Calculated properties

Ge1 Hf1 O5 Sr1 (#15) was studied in r2SCAN meta-GGA, where its E_f equals -3.02 eV/atom.
Cu1 N16 Sc7 Zr8 (#139) was studied in r2SCAN meta-GGA, where its E_f equals -1.95 eV/atom.
CmB6 (Pm-3m) was studied in r2SCAN meta-GGA, where its E_f equals -0.48 eV/atom.
Ca1 Ni2 Zn3 (#191) was studied in r2SCAN meta-GGA, where its E_f equals -0.29 eV/atom.
Mo1 Nb4 O13 (#6) was studied in r2SCAN meta-GGA, where its E_f equals -2.70 eV/atom.
Within r2SCAN+rVV10, F2 O2 P1 Tl1 (#63) is found to have an E_f of -2.30 eV/atom.
Within r2SCAN meta-GGA, O2 Sr1 Zn1 (#123) is found to have an E_f of -2.16 eV/atom.
Bi1 Pr2 Pt2 Y3 (#121) was studied in r2SCAN meta-GGA, where its E_f equals -0.99 eV/atom.
Within r2SCAN+rVV10, fischesserite (Ag3AuSe2) is found to have an E_f of -0.13 eV/atom. Experimentally, it has a formation enthalpy of -77 kJ/mol (at 298 K, by galvanic cell measurements).
Within HSE06 hybrid DFT, pyrochlore Sm2Ti2O7 is found to have an E_f of -3.45 eV/atom.
Co3 Pa1 (#194) was studied in r2SCAN meta-GGA, where its E_f equals -0.13 eV/atom.
Within r2SCAN meta-GGA, Al16 Br11 I13 P8 (#1) is found to have an E_f of -0.87 eV/atom.